crystal	space group	method	remark	result	lab value
Ru6CoRh	Pm-3	PBEsol	-	ΔE_f 0.4 eV per atom	-
SrCuO2	Cmcm	HSE06	doubtful	theoretical band gap 0.4 eV	band gap = 1.42 eV (single crystal, 300 K, polarized absorption)